Simulation summary

r2SCAN predicts that the (111) surface of Cr3BO6 (Pnma) (remark: may be polar) has a surface energy of 1.76 J/m².
a fit to the RPA's screening (on r²SCAN's bands) gives BaLaCuTe₃ (barium lanthanum copper telluride) (Cmcm, No. 63) an inverse range of the screening of 1.19 Å⁻¹.
As measured, GdCrO3 (Pnma) has a band gap of 3.21 eV (powder, UV-Vis diffuse reflectance). HSE06 predicts that gadolinium chromite (Pnma, No. 62) has a calculated least direct gap of 4.48 eV.
r2SCAN gives SiTe₃Y₄ (Cmmm, No. 65) a ratio of the second-greatest to the greatest of the three principal plasma energies of 0.88, a share of sunlight that a flat surface absorbs of 62 %, a transmittance of daylight through a film 10 nm thick of 48 %, a plasmonic quality −ε1/ε2 at 633 nm of 0.00, a reflectance at 633 nm of 32 % and a contrast of the reflectance between polarisations at 633 nm of 5 points.
DD-RSH-CAM gives fluorapatite (calcium fluoride phosphate) a calculated excess of the least direct gap over the band gap by DD-RSH-CAM of 0.04 eV.
r2SCAN gives intermetallic Y₂Ga₃ (Cmcm, No. 63) a spin polarisation of the current, negative for the minority spin of 8 %, a lowest plasma frequency of any direction of 1.98 eV, a highest plasma frequency of any direction of 3.93 eV, a resistivity times mean free path of 23.9 10⁻¹⁶ Ω m², a resistivity times mean free path, along the best axis of 15.0 10⁻¹⁶ Ω m² and a resistivity times mean free path, along the worst axis of 59.4 10⁻¹⁶ Ω m².
r2SCAN gives La₄Ga₃Ge (lanthanum gallium germanide) (Pmm2, No. 25) (remark: the magnetic order is undecided) a largest atomic moment of 0.17 μB, a magnetisation of 0.07 T and a size of the spin polarisation at Fermi level of 43 %.
r²SCAN+rVV10 predicts that Hf3C2O (C2/m) has a bulk modulus of 239 GPa.
r2SCAN gives AsMg₂P₃Si₂ (C2, No. 5) a lattice thermal conductivity in its best direction at 300 K by the Boltzmann equation in r2SCAN of 22.32 W/(m K).
r²SCAN+rVV10 predicts that Y5Ge2Bi2 (Cmce) has a spin polarisation of the current, negative for the minority spin of 0.00 %, a root-mean-square Fermi velocity of 2.22 10⁵ m/s, a lowest plasma frequency of any direction of 1.27 eV, a resistivity times mean free path of 37.7 10⁻¹⁶ Ω m², a resistivity times mean free path, along the best axis of 30.6 10⁻¹⁶ Ω m² and a resistivity times mean free path, along the worst axis of 59.8 10⁻¹⁶ Ω m².
a photodiode's simulation (drift-diffusion, with HSE06's gap and AMSET on r²SCAN's bands) gives SrCu₂O₂ (strontium copper oxide) (I4₁/amd, No. 141) a photodiode bandwidth of 0.81 GHz, a bandwidth-efficiency product of 0.81 GHz, a saturation current density of 76.3 A/cm² and a quantum efficiency at 248 nm of 100 %.
PBEsol gives Y2Ge (P-62m) a shear modulus of 38 GPa and a Young's modulus of 96 GPa.
TASK gives gallium(II) sulfide (R3m, No. 160) a calculated excess of the least direct gap over the band gap in TASK of 0.55 eV.
In experiments on AgAsHgS3 (Cc), the density is 6.15 g/cm³ (laffittite, calculated from lattice parameters, X-ray). r²SCAN+rVV10 gives laffittite (AgAsHgS₃) a density of 6.05 g/cm³, an energy above competing phases of 2 meV/atom and a cohesive energy of 2.90 eV/atom.
r2SCAN gives a (1 1 2)-oriented intermetallic Fe₃Pd₄ surface (C2/m, No. 12) a surface energy of 1.69 J/m².
r²SCAN+rVV10 predicts that Nd₄HgTe₃ (neodymium mercury telluride) (Cmmm, No. 65) has a formation energy of -1.44 eV per atom.
r2SCAN predicts that Gd₃AlO (gadolinium aluminum oxide) (Pm-3m, No. 221) has a formation energy of -1.43 eV per atom.
r2SCAN predicts that Ca3MgTe4 (Cmmm) has a formation energy of -1.67 eV per atom.
r2SCAN predicts that a (1 0 2)-oriented surface of ErCoC (erbium cobalt carbide) (P4₂/mmc, No. 131) has a work function of 3.64 eV.
phonons at Γ and the response to a field (r²SCAN) predicts that tetragonal silver indium selenide (temperature: 900, bands: hse06, carriers: electrons, doping: 19) has a static permittivity, as AMSET was given it of 11.5 and a polar phonon's effective energy of 23 meV.
HSE06, with r²SCAN's spin-orbit correction gives spinel ZnIn2O4 (Fd-3m) a calculated band gap in the photodiode of 2.95 eV.
r2SCAN predicts that Cd4Ga2O7 (P63/mmc) has a highest vibration at Γ, without the longitudinal shift of 577 cm⁻¹.
r2SCAN gives GeSSc₂ (I4₁/amd, No. 141) a formation energy of -1.54 eV per atom.
r²SCAN with the gap of G0W0 from r²SCAN, with independent particles predicts that O₁₁Sb₄Ta₂ (P-1, No. 2) (gap: G0W0, wavelength: 532, pitch: 239, height: 266) has a film's refractive index n at 532 nm of 2.24 and a film's extinction coefficient k at 532 nm of 0.00.